First-principles data

According to r2SCAN+U, Y2NiMnO6 (P21/c) has a computed direct band gap of 2.34 eV.

According to HSE06, Pb2ScNbO6 (R3) has a computed direct band gap of 4.00 eV. As measured, Pb2ScNbO6 (alloy, Pm-3m) has a band gap of 3.2 eV (optical absorption edge).

At the HSE06 level, tetragonal CsSrTeCl (P4/mmm, no. 123) shows a computed direct band gap of 2.73 eV.

According to HSE06, monoclinic KMoF4 (C2/c, no. 15) has a computed direct band gap of 3.68 eV.

At the HSE06 level, tetragonal LiScO2 (I41/amd, no. 141) shows a computed direct band gap of 5.79 eV.

According to r2SCAN, triclinic AuTcCl6 (P-1, no. 2) has a computed direct band gap of 0.61 eV.

At the HSE06 level, tetragonal Cs6PtSeI2 (P4mm, no. 99) shows a computed direct band gap of 2.50 eV.

At the r2SCAN+U level, Zn3FeScO6 (R3m) shows a computed direct band gap of 2.12 eV.

At the HSE06 level, pyrite-type MnSe2 (Pa-3, no. 205) shows a computed direct band gap of 1.76 eV.

At the HSE06 level, monoclinic Tl2Mn3Se4 (Cm, no. 8) shows a computed direct band gap of 2.10 eV.

At the HSE06 level, Cs2AgF6 (I4/mmm) shows a computed direct band gap of 2.28 eV and a density of 4.12 g cm⁻³.

According to r2SCAN, CdGa2S4 (P-42c) has a computed direct band gap of 2.54 eV. Experimentally, CdGa2S4 (thiogallate, I-4) has a smallest direct gap of 3.25 eV (300 K, forbidden transition, optical).

At the r2SCAN level, monoclinic SrV2O6 (C2/m, no. 12) shows a computed direct band gap of 3.25 eV.

At the r2SCAN+U level, Ba2WMoO6 (I4/mmm) shows a computed direct band gap of 1.11 eV.

According to HSE06, tetragonal OsGa3 (P42/mnm, no. 136) has a computed direct band gap of 1.48 eV.

At the HSEsol level, tetragonal Tl2AuInS4 (I4/mcm, no. 140) shows a computed direct band gap of 1.31 eV, a computed band gap in the presence of spin-orbit coupling of 0.52 eV, a density of 7.13 g cm⁻³ and a decomposition energy (negative if stable) of 51 meV atom⁻¹.

According to HSE06, orthorhombic Cs3Au2Br (Cmcm, no. 63) has a computed direct band gap of 1.95 eV.

According to r2SCANh, orthorhombic Co2Al3V5O20 (Cmcm, no. 63) has a computed direct band gap of 3.44 eV and a density of 4.04 g cm⁻³.

According to r2SCAN, triclinic Na2GeRuO6 (P1, no. 1) has a computed direct band gap of 0.71 eV.

At the HSE06 level, orthorhombic As2O3 (Fdd2, no. 43) shows a computed direct band gap of 5.07 eV. Measurements on As2O3 (monoclinic, P21/c) find a band gap of 4.0 eV.

At the HSE06 level, monoclinic HgCdO2 (C2/m, no. 12) shows a computed direct band gap of 1.99 eV.

At the HSE06 level, orthorhombic MgSO4 (Cmcm, no. 63) shows a computed direct band gap of 7.87 eV.

At the r2SCAN+rVV10 level, orthorhombic IrTeI (Pnma, no. 62) shows a computed direct band gap of 0.98 eV.

According to r2SCAN, rhombohedral SrHf(BO3)2 (R-3, no. 148) has a computed direct band gap of 5.93 eV.